Computed values

According to r2SCAN, SrO (#194) has a volume of 17.1 Å³ per atom. In experiments on SrO (Fm-3m), the volume is 17.18 Å³/atom (diffraction).
According to r2SCAN, the (0 0 1) CoInGaO₄ surface (#10) has a surface energy of 0.61 J/m2.
At the r2SCAN level, the (101) surface of Hf5O2N5 (C2/m) shows a work function φ of 3.61 eV.
According to r2SCAN, NaHf₂B₅ (#166) has a net spin moment of 0.00 μ_B/atom.
According to r²SCAN+rVV10, LaAg₂Sb₂ (#63) has a net spin moment of 0.00 μ_B/atom.
According to r2SCAN, Sc₆SeO₁₂ (#148) has a bulk elastic modulus of 184 GPa.
According to r2SCAN, HfTi₅C₄N₂ (#156) has a bulk elastic modulus of 267 GPa.
At the r²SCAN+U level, the neutral point defect V_O in SrCaCo(PO₄)₂ (#2) (O-rich) shows a defect formation enthalpy ΔH_f of 4.87 eV.
At the r2SCAN level, the point defect Hᵢ in Fe₉Sn₇ (#166) (remark: in a cell of 16 atoms) shows a binding energy of a single interstitial H atom of -0.10 eV and a volume change on inserting one H atom of 1.5 Å^3.
According to r²SCAN+rVV10, K2Cd2AsI3 (P-4m2) has a formation energy per atom of -0.99 eV/atom.
According to r2SCAN, the (3 3 1) CoFe₃N₄ surface (#215) has a surface energy of 1.55 J/m2.
According to HSE06, KGaSe₂ (#140) has a computed minimum direct energy gap of 3.31 eV, a computed E_g^SOC of 2.96 eV, a ρ of 4.12 g/cm^3 and a formation energy with respect to competing phases of 35 meV/atom.